First-principles data

formula; space group; method; result; measured
Sn4SbTe7; P-3m1; r2SCAN+rVV10; "modulus of rigidity (G) 9.8 GPa; modulus of elasticity 26.7 GPa; Poisson's ratio 0.37; density ρ 6.43 g/cm^3; bulk modulus 32.4 GPa; universal anisotropic index 3.0"; -
Ag2CuInSe4; I-42m; DFT (r2SCAN); average imaginary part of the interband relative permittivity (800–2500 nm) 17; -
LaBiOS2; P4/nmm; GW (G0W0@r2SCAN); "calculated smallest direct gap 1.37 eV; Z(VBM) 0.76; quasiparticle renormalization factor Z at the CBM 0.78; calculated E_g^SOC 0.83 eV; calculated direct gap E_g,dir with spin-orbit coupling included 0.83 eV"; optical gap = 1.0 eV (from a Tauc plot that assumes a direct transition, at an unstated temperature, by diffuse reflectance, on a powder), band gap = 1.0 eV (tetragonal layered, CeOBiS2 type, powder, diffuse reflectance)
BaGe6; Cmcm; DFT (r2SCAN); V/N 23.1 Å³/atom; volume = 22.73 Å³/atom (293 K, diffraction)